First-principles data

orthorhombic Ba2 In1 Te5 Y1 (Cmc21), structure relaxed with r2SCAN+rVV10 / G₀W₀@r²SCAN / computed least direct gap 1.79 eV [expt.: band gap = 1.36 eV (powder, diffuse reflectance)]
orthorhombic Ba1 Cu1 Ho2 O5 (Pnma) / B3LYP (remark: 4f levels left out) / computed least direct gap 3.67 eV
orthorhombic antimony selenide / rev-vdW-DF2 / computed least direct gap 0.79 eV [expt.: smallest direct gap = 1.17 eV (orthorhombic, 298 K)]
tetragonal CsAuI3 perovskite (I4/mmm) / r²SCAN0 / computed least direct gap 2.06 eV [expt.: optical gap = 1.31 eV (distorted perovskite, optical reflectivity)]
tetragonal BaMn2As2 (barium manganese arsenide) (I4/mmm), with r2SCAN cell and atomic positions / mTASK / computed least direct gap 1.52 eV
orthorhombic SrTa2O6 (strontium metatantalate) (Pnma), with r2SCAN cell and atomic positions / CAM-B3LYP / computed least direct gap 8.00 eV [expt.: band gap = 4.4 eV (orthorhombic)]
wurtzite CdS (P63mc) / B3LYP / computed least direct gap 2.28 eV [expt.: band gap = 2.41 eV]
Pr2Te4O11 (C2/c), on the r2SCAN structure / DD-r²SCANH (remark: 4f levels left out) / computed least direct gap 5.75 eV
tetragonal BeSO4 (beryllium sulfate) (I-4) / LDA / computed least direct gap 7.35 eV
ulexite (NaCaB5O6(OH)6·5H2O) / r²SCAN+rVV10 / computed least direct gap 5.88 eV
CsCuZrS3 (Cmcm), on the r2SCAN structure / an optimally tuned hybrid with spin-orbit coupling / computed least direct gap 1.85 eV [expt.: band gap = 1.42 eV (diffuse reflectance)]
monoclinic Mn3 S12 Sb4 Sm2 (C2/m) / B3LYP (remark: 4f levels left out) / computed least direct gap 2.77 eV [expt.: optical gap = 1.5 eV]
rhombohedral In(OH)3 (indium hydroxide) (R-3), with r2SCAN cell and atomic positions / HSE06 with spin-orbit coupling / computed least direct gap 4.75 eV [expt.: In(OH)3 (cubic, Im-3): band gap = 4.99 eV (powder, UV-vis diffuse reflectance)]
K2Si2O5 (Cc) / PBE0 / computed least direct gap 6.85 eV
A-type cerium(III) oxide / HSEsol / computed least direct gap 2.58 eV [expt.: band gap = 2.4 eV (optical measurement)]
TaCl4 (C2/m) / r²SCAN+D4 / computed least direct gap 1.44 eV
orthorhombic Se5 Sn1 Sr2 (P21212) / r²SCAN+rVV10 / computed least direct gap 1.36 eV
monoclinic ZrCl4 (zirconium tetrachloride) (P2/c) / optB88-vdW / computed least direct gap 3.48 eV
TlTaS3 (Pnma), on the r2SCAN structure / G₀W₀@r²SCAN, plus r²SCAN's shift by spin-orbit coupling / computed least direct gap 1.33 eV [expt.: optical gap = 0.78 eV (at an unstated temperature)]
zinc-blende BeSe (F-43m), on the r2SCAN structure / HSE06 with spin-orbit coupling / computed least direct gap 5.23 eV [expt.: smallest direct gap = 5.5 eV (zincblende, direct gap at zone centre)]
orthorhombic barium bromide, structure relaxed with r2SCAN+rVV10 / DD-r²SCANH with spin-orbit coupling / computed least direct gap 6.42 eV
hauerite (manganese disulfide) / r²SCAN+D4 / computed least direct gap 1.23 eV
monoclinic copper germanium sulfide / AM05 / computed least direct gap 0.21 eV [expt.: band gap = 1.59 eV (exciton photoluminescence)]
zinc-blende BeS (F-43m), on the r2SCAN structure / HISS / computed least direct gap 7.47 eV
monoclinic Sn2P2Se6 (tin selenohypodiphosphate) (P21/c), structure relaxed with r2SCAN+rVV10 / G₀W₀@PBE / computed least direct gap 1.99 eV [expt.: band gap = 1.73 eV (single crystal)]
gamma-silicon nitride (Fd-3m), with r2SCAN cell and atomic positions / r²SCANh / computed least direct gap 4.80 eV [expt.: band gap = 4.8 eV (cubic spinel, powder, soft X-ray absorption and emission spectroscopy)]
tetragonal AgInTe2 (silver indium telluride) (I-42d) / AM05 / computed least direct gap 0.12 eV [expt.: smallest direct gap = 1.12 eV (300 K, absorption)]
orthorhombic Cs1 Lu7 S11 (Cmce), structure relaxed with r2SCAN+rVV10 / r²SCANh / computed least direct gap 2.89 eV
K2CuGa3Se6 (C2/c) / r²SCAN0 / computed least direct gap 3.32 eV
hexagonal praseodymium(III) oxide / HSEsol (remark: 4f levels left out) / computed least direct gap 5.45 eV
hexagonal yttrium orthoaluminate (P63/mmc), with r2SCAN cell and atomic positions / DD-RSH-CAM with spin-orbit coupling / computed least direct gap 7.25 eV
erlichmanite (osmium disulfide), with r2SCAN cell and atomic positions / B3LYP / computed least direct gap 1.61 eV